Task: estimate the BLYP result for ZnAl2O4 spinel.
Answer: electronic dielectric constant 3.42

Measurements on Mo (Im-3m) find a C44 of 110 GPa (bcc, single crystal, 298 K).
Task: estimate the optB86b-vdW result for Mo (Im-3m).
Answer: single-crystal elastic constant C33 476 GPa, single-crystal elastic constant C44 104 GPa and single-crystal elastic constant C66 104 GPa

Measurements on LaPO4 (P21/c) find a shear modulus of 58 GPa (polycrystal), a Young's modulus of 133 GPa (monazite) and a Poisson's ratio of 0.28 (monazite).
Task: estimate the GGA-PBE result for LaPO4 (P21/c, No. 14).
Answer: orientation-averaged shear modulus G 46.6 GPa, polycrystalline Young's modulus E 121 GPa, polycrystalline Poisson's ratio ν 0.301, single-crystal elastic constant C11 223 GPa, single-crystal elastic constant C12 69.8 GPa and single-crystal elastic constant C13 68.1 GPa

In experiments on Y3Fe5O12 (Ia-3d), the band gap is 2.8 eV.
Task: estimate the GGA-PBE result for Y3Fe5O12 (Ia-3d, No. 230).
Answer: theoretical lowest direct bandgap 0.74 eV

Task: estimate the r2SCAN0 result for LiSrAlF6 (P-31c, No. 163).
Answer: volume per atom 12.5 Å³/atom

When AgCl (Fm-3m) is measured, the smallest direct gap is 5.15 eV.
Task: estimate the HSEsol result for rock-salt AgCl (Fm-3m).
Answer: theoretical lowest direct bandgap 4.50 eV

In experiments on CeRh3 (Pm-3m), the volume is 16.28 Å³/atom (diffraction).
Task: estimate the r²SCAN result for CeRh3 (Pm-3m, No. 221).
Answer: volume per atom 16.4 Å³/atom

Q: What does HSEsol give for YNi2B2C (I4/mmm, No. 139)?
A: The E_form is -0.54 eV per atom.

Measurements on VBO3 (R-3c) find a volume of 8.64 Å³/atom (diffraction).
Task: estimate the LAK result for calcite-type VBO3.
Answer: volume per atom 9.2 Å³/atom

Q: What does HSEsol give for Co3Al2Si3O12 (Ia-3d, No. 230)?
A: The single-crystal elastic constant C33 is 326 GPa, the single-crystal elastic constant C44 is 92.9 GPa and the single-crystal elastic constant C66 is 92.9 GPa.

As measured, AgGaSe2 (I-42d) has a formation enthalpy of -239.4 kJ/mol, or -0.6203 eV/atom (298 K, EMF).
Q: What does rev-vdW-DF2 give for chalcopyrite AgGaSe2?
A: The E_form is -0.40 eV per atom.

When NiS2 (Pa-3) is measured, the bulk modulus is 109 GPa (vaesite, isothermal, linear P-V fit to 4 GPa, static compression).
Task: estimate the PBE0 result for pyrite-type NiS2.
Answer: compression modulus 89 GPa